1. zinc indium selenide [R3m], under biaxial strain of +1% in the (0001) plane: HSE06+D3 volume 26.6 Å³/atom [experiment: unstrained ZnIn2Se4 (I-4): volume = 26.60 Å³/atom (diffraction)]
2. ordered Mg0.25Cd0.75Se [R3m]: HSE06 volume 28.3 Å³/atom